Calculated properties

O3I, isolated sheet
functional: HSE06@PBE
calculated band gap: 3.41 eV

TaPt2Te6 (space group C2/m), pressurized to 1.5 GPa
functional: rev-vdW-DF2
mean atomic volume: 25.8 Å³/atom

spinel zinc chromite, collinear AFM, moments changing sign from one (001) plane to the next
functional: PBE+U
highest spin magnetic moment among all atomic sites: 2.815 Bohr magnetons

aktashite (Cu6Hg3As4S12)
functional: DFT (PBEsol)
calculated band gap: 0.20 eV

Hg6SSe5 (space group R3), on the lattice of Cd6SSe5
functional: optB88-vdW
calculated band gap: 0.00 eV

RbAgI2 (space group P-3m1), pressurized to 2 GPa
functional: r2SCAN meta-GGA
remark: without LO-TO splitting
maximum zone-center phonon frequency (no LO-TO splitting): 114 cm⁻¹

TiVO4 (space group P-421m)
functional: LAK
net magnetic moment μ: 0.17 μB/atom

ordered Sc0.8In0.2N (space group I4/mmm)
functional: SCAN
remark: doubtful: it includes the strain energy of another functional's geometry
formation energy: -1.74 eV per atom

GaS (gallium monosulfide), isolated sheet, strained +1.2% along both in-plane axes
functional: HSEsol
valence band maximum below the vacuum level: 6.79 eV

Cu3CS (space group Amm2)
functional: PET-OMat-S (machine-learned potential)
mean atomic volume: 12.2 Å³/atom

BaPbZr2O6 (space group P4mm)
functional: MACE-MPA-0 (machine-learned potential)
lowest optical-branch frequency at the BZ center (negative for an imaginary mode): -83.17 cm⁻¹

BC8 germanium
functional: GFN1-xTB (tight binding)
DOS within ~0.2 eV of E_F: 0.168 states/eV per atom
Hill shear modulus: 33.69 GPa
Young's modulus E in the Hill approximation: 85.80 GPa
total energy per atom referenced to the hexagonal diamond (lonsdaleite) phase: 129.8 meV per atom
Poisson's ratio ν_H in the Hill approximation: 0.273
empirically estimated Vickers hardness: 5.088 GPa
expt.: Ge (Fd-3m): shear modulus 54.5 GPa (isotropic aggregate from single-crystal elastic constants), Young's modulus 132 GPa, microindentation hardness 800 kgf/mm² (single crystal); Ge (cubic, Fd-3m): Poisson's ratio 0.278

Fe6PtCu (space group P4/mmm), on the lattice of Fe6PtAu
functional: r2SCAN meta-GGA
DOS within ~0.2 eV of E_F: 0.887 states/eV per atom
DOS spin polarization near E_F: -70.70 %
highest spin magnetic moment among all atomic sites: 3.108 Bohr magnetons

CaMn2PAs (space group P3m1), at 2 GPa
functional: DFT (PBEsol)
DOS within ~0.2 eV of E_F: 0.627 states/eV per atom
highest spin magnetic moment among all atomic sites: 2.889 Bohr magnetons

open-framework elemental silicon (Si24), ε_biax = -2.25% in the (001) plane, all other strains zero
functional: spline MEAM (force field)
strain-induced change in total energy: 21.71 meV per atom
mean in-plane stress σ_∥ (positive = tensile): -7.509 GPa

Sr2ZnMoO6 (space group Fm-3m), +0.75% biaxial strain in the (110) plane
functional: DFT (PBEsol)
ρ: 5.753 g/cm3
mean NN distance: 2.098 angstrom
minimum first-shell distance around O: 1.908 angstrom
longest O bond length in the first coordination shell: 2.072 angstrom
strain along the (110) plane normal: -0.620 %

Ni2Cu2N (space group P4/mmm), uniaxial strain ∥ [110]: +1.6%, transverse dimensions constant
functional: DFT (PBEsol)
remark: doubtful
DOS within ~0.2 eV of E_F: 0.676 states/eV per atom
DOS spin polarization near E_F: -35.69 %

HfW2VO8 (space group P-4m2)
functional: r2SCAN meta-GGA
formation energy: -2.57 eV per atom

In3CuS3Te2 (space group P-62m)
functional: DFT-LDA
mean atomic volume: 31.9 Å³/atom

Na2TaNbO6 (space group P4/mmm)
functional: DFT (PBE)
calculated direct band gap: 1.931 eV

Rh3Cu3Ni2 (space group R-3m)
functional: DFT (PBE)
ρ: 9.938 g/cm3
mean NN distance: 2.495 angstrom
unit cell dimension a: 4.194 angstrom
c lattice constant: 20.29 angstrom
average distance from the Ni site to its 14 nearest neighbors: 2.728 angstrom

Ga3Al2P3As2 (space group R3m)
functional: MACE-MPA-0 (machine-learned potential)
mean atomic volume: 21.9 Å³/atom

InGa2Al2N5 (space group R3m)
functional: rSCAN
effective mass of electrons: 0.21 m_e

BaSrHf2O6 (space group P4/mmm)
functional: SevenNet-l3i5 (machine-learned potential)
mean atomic volume: 14.5 Å³/atom

ordered In0.5Al1.5O3 (space group Cm)
functional: TPSS
remark: doubtful: it includes the strain energy of another functional's geometry
formation energy: -2.68 eV per atom

ordered Sn0.125Ge0.75Si0.125 (space group Cm), (001) plane strained biaxially by -1.5%
functional: PET-OMAD-S (machine-learned potential)
mean atomic volume: 23.3 Å³/atom

Rb3CrF6 (space group I4/mmm)
functional: DFT (PBE)
remark: doubtful: it includes the strain energy of another functional's geometry
formation energy: -2.71 eV per atom

ordered W0.25Mo0.75Se2 (space group P-6m2), (0001) plane strained biaxially by +1%
functional: GFN1-xTB (tight binding)
remark: doubtful: it relaxed to a cell whose proportions differ from the given one's by over 8%
calculated band gap: 0.82 eV

TaNbN2 (space group Pm)
functional: PET-OMAD-S (machine-learned potential)
lowest optical-branch frequency at the BZ center (negative for an imaginary mode): 135.8 cm⁻¹

Cu2Sc3GaO8 (space group R-3m)
functional: PBEsol+U
calculated band gap: 1.30 eV

wurtzite ZnS (space group P63mc)
functional: DFT-LDA
effective mass of electrons: 0.17 m_e
expt.: electron mass 0.28 m_e (experimental value quoted from Madelung's 1992 compilation)

BaCaHf2O6 (space group Imm2)
functional: MACE-MPA-0 (machine-learned potential)
lowest optical-branch frequency at the BZ center (negative for an imaginary mode): -58.29 cm⁻¹